Simulation summary

Calculations on Cd5ZnSeS3Te2 [Cm] (-1% biaxial strain in the (010) plane) with DFT (r2SCAN) yield an average volume per atom of 27.7 Å3/atom.

With hybrid DFT (HSE06), we obtain for Mn3NiN [P-4m2] an average volume per atom of 12.6 Å3/atom. Measurements on Mn3NiN (Pm-3m) find a volume of 11.74 Å³/atom (diffraction).

With DFT (r2SCAN), we obtain for ordered VNi2Al0.5Ga2.5 [#139] an average volume per atom of 12.5 Å3/atom.

With MACE-MPA-0 (machine-learned potential), we obtain for Zr2ZnN [P63/mmc] an average volume per atom of 16.2 Å3/atom.

Calculations on InGaS3 [#36] with PET-MAD-S 1.6+D3(BJ) (machine-learned potential) yield an average volume per atom of 22.1 Å3/atom.

Calculations on InAl4P2N3 [#160] with r²SCAN+D3(BJ)-ATM yield an average volume per atom of 14.9 Å3/atom.

Calculations on CuAuMg6Zn4 [#44] with HSEsol yield an average volume per atom of 17.0 Å3/atom.

Calculations on SrCu2O2 [I41/amd] (-1% uniaxial strain along [001]) with r²SCAN+D4 yield an average volume per atom of 14.4 Å3/atom.

Calculations on Cu5NiCo2 [#139] with PET-OMat-S (machine-learned potential) yield an average volume per atom of 11.5 Å3/atom.

Calculations on InAl4P3N2 [#160] with PET-OMAD-S (machine-learned potential) yield an average volume per atom of 16.9 Å3/atom.

With N12, we obtain for ordered Zn0.25Cd0.25Hg0.5Se0.25S0.5Te0.25 [#6] an average volume per atom of 26.9 Å3/atom.

Calculations on BaIn2O4 [#227] (at 4.5 GPa) with DFT (r2SCAN) yield an average volume per atom of 15.5 Å3/atom. Experimentally, BaIn2O4 (P21/c) at ambient pressure has a volume of 14.68 Å³/atom (diffraction).

Calculations on Mg2Si [#225] (at 3 GPa) with PET-MAD-S 1.6 (machine-learned potential) yield an average volume per atom of 20.2 Å3/atom. In the lab, Mg2Si (Fm-3m) at ambient pressure shows a volume of 21.34 Å³/atom (diffraction).

Calculations on TaNb3BC3 [Cm] with N12 yield an average volume per atom of 10.7 Å3/atom.

Calculations on ScSb [P63/mmc] with DFT (r2SCAN) yield an average volume per atom of 31.4 Å3/atom. Experimentally, ScSb (Fm-3m) has a volume of 24.87 Å³/atom (diffraction).

Calculations on FeIrSi2 [#123] with hybrid DFT (HSE06) yield an average volume per atom of 11.7 Å3/atom.

Calculations on Li2CdSnS4 [I-42m] (+1.5% biaxial strain in the (001) plane) with PBEsol+D3(BJ) yield an average volume per atom of 21.6 Å3/atom. As measured, unstrained Li2CdSnS4 (Pmn21) has a volume of 22.48 Å³/atom (296 K, diffraction).

Calculations on SbCoF6 [#148] with DFT (r2SCAN) yield an average volume per atom of 14.3 Å3/atom.

Calculations on KS [P-6m2] with DFT (LDA) yield an average volume per atom of 27.3 Å3/atom.

Calculations on Ca5MgGe2O2 [#44] with HISS yield an average volume per atom of 19.8 Å3/atom.

With DFT (r2SCAN), we obtain for Cs2Ag2TiS4 [C222] an average volume per atom of 28.3 Å3/atom. Experiment gives Cs2Ag2TiS4 (P42/mcm) a volume of 27.35 Å³/atom (153 K, diffraction).

With DFT-PBEsol, we obtain for ScHfRuCo [F-43m] an average volume per atom of 15.5 Å3/atom.

With hybrid DFT (HSE06), we obtain for Sr3InO [#221] an average volume per atom of 28.4 Å3/atom.

With DFT (r2SCAN), we obtain for Ti4Fe [#87] an average volume per atom of 15.3 Å3/atom.

Calculations on NaGaH4 [#63] with DFT (r2SCAN) yield an average volume per atom of 13.0 Å3/atom. Experiment gives NaGaH4 (Cmcm) a volume of 13.32 Å³/atom (diffraction).

With hybrid DFT (HSE06), we obtain for ordered Ga0.25Al1.75NAs [#160] an average volume per atom of 16.0 Å3/atom.

Calculations on ScNi2Al [P63/mmc] with rev-vdW-DF2 yield an average volume per atom of 14.4 Å3/atom.

With DFT (r2SCAN), we obtain for TiHfAu [#129] an average volume per atom of 18.8 Å3/atom.

With r²SCAN+D3(BJ), we obtain for Bi3ScSe3Te3 [#160] an average volume per atom of 30.7 Å3/atom.

With DFT (r2SCAN), we obtain for Ta2MoNi [#123] an average volume per atom of 15.5 Å3/atom.

Calculations on TiVSi [#129] with DFT (LDA) yield an average volume per atom of 13.8 Å3/atom.

With GAM, we obtain for ordered Si0.5Ge0.5 [#146] (at 2.5 GPa) an average volume per atom of 19.6 Å3/atom.